## Ti3Cu2 in I4/mmm
EAM (force field) results
cell volume per atom: 15 Å3/atom

## Cs4InF5 in I4
DFT-PBEsol results
E_f: -2.4 eV per atom

## Sc2PtAg in P4/mmm, tetragonal
MACE-MPA-0 (machine-learned potential) results
B0: 91 GPa

## Sb2SnSe5 in P1, triclinic, -2.4% biaxial strain in the (001) plane
SevenNet-l3i5+D3(BJ) (machine-learned potential) results
strain-induced change in total energy: 2.455 meV/atom
⟨σ∥⟩ (tension positive): -0.531 GPa

## AuSnAs in P3m1, trigonal
r2SCAN+rVV10 results
E_f: 0.0 eV per atom

## Li2PbGeS4 in I-42m, tetragonal, +1.2% uniaxial strain along [001]
DFT (r2SCAN) results
lowest optical-branch frequency at the BZ center (negative for an imaginary mode): 10.20 cm-1
mean clamped-ion dielectric constant: 6.673
long-wavelength index of refraction (isotropic average): 2.583
linear birefringence (e-ray index minus o-ray index): -0.008

## CsScCdF6 in P312, trigonal
PET-MAD-S 1.6 (machine-learned potential) results
lowest optical-branch frequency at the BZ center (negative for an imaginary mode): 61.04 cm-1

## NaScOsH6 in F-43m
DFT (r2SCAN) results
density: 5.662 g/cm3
mean nearest-neighbor separation: 1.854 Å
cell length a: 6.768 Å
Sc-site bond length averaged over the 12 nearest neighbours: 2.393 Å

## ZrAuCu4 in F-43m, cubic, -1.6% biaxial strain in the (111) plane
DFT (r2SCAN) results
lowest optical-branch frequency at the BZ center (negative for an imaginary mode): 106.8 cm-1

## Ti4NbCo in P4/mmm, +4.5% shear strain between [001] and [100]
hybrid DFT (HSE06) results
total magnetic moment per atom: 0.2 Bohr magnetons per atom

## low-cristobalite AlPO4 in C2221
hybrid DFT (HSE06) results
cell volume per atom: 16 Å3/atom
observed: AlPO4 (P3121): volume = 12.86 Å³/atom (diffraction)

## cesium hexachloroniobate(V) (CsNbCl6) in R-3, rhombohedral, at 8 GPa
hybrid DFT (HSE06) results
computed lowest direct band-gap energy E_dir: 3.333 eV

## Zr3C2 in R3m, rhombohedral
PET-OMAD-S (machine-learned potential) results
remark: without LO-TO splitting
highest phonon wavenumber at q = 0 (without LO–TO splitting): 577 cm-1

## Li4Rh4PbSi3 in I4mm
DFT (r2SCAN) results
near-Fermi-level density of states (DOS, window half-width ≈ 0.4 eV): 0.217 states/eV per atom

## BaAg2Sn2 in I4/mmm, tetragonal, -0.75% biaxial strain in the (100) plane
DFT-PBEsol results
remark: without LO-TO splitting
highest phonon wavenumber at q = 0 (without LO–TO splitting): 162 cm-1

## BaZrO3 in R-3c
DFT (r2SCAN) results
cell volume per atom: 15 Å3/atom
observed: BaZrO3 (Pm-3m): volume = 14.73 Å³/atom (diffraction)

## RbCa2Cl5 in Immm, orthorhombic
DFT (LDA) results
average electron effective mass: 0.40 m0

## TiPt2S2Se4 in Cm, on the lattice of ZrPt2S2Se4
BEEF-vdW results
computed electronic band gap: 0.7 eV

## Cs2SnBrCl3I2 in Fmm2
DFT-PBEsol results
remark: doubtful
mean clamped-ion dielectric constant: 3.751
long-wavelength index of refraction (isotropic average): 1.937

## platinum digermanide (PtGe2) in Fm-3m, cubic
hybrid DFT (HSE06) results
computed electronic band gap: 0.0 eV
observed: PtGe2 (Pnnm): band gap = 0 eV (metallic, no gap)

## indium(III) phosphate (InPO4) in Cmcm, orthorhombic, on the lattice of BiPO4
DFT (r2SCAN) results
mean nearest-neighbor separation: 1.671 Å
In-site bond length averaged over the 8 nearest neighbours: 2.466 Å

## BaTiN2 in I-42d
mBEEF results
hole effective mass mh* harmonically averaged over directions: 0.680 m0

## WMo3Te8 in Imm2, orthorhombic, +3% biaxial strain in the (010) plane
evGW@r2SCAN results
computed lowest direct band-gap energy E_dir: 1.160 eV

## ZrTi3C4 in I4/mmm
DFT (r2SCAN) results
E_f: -1.0 eV per atom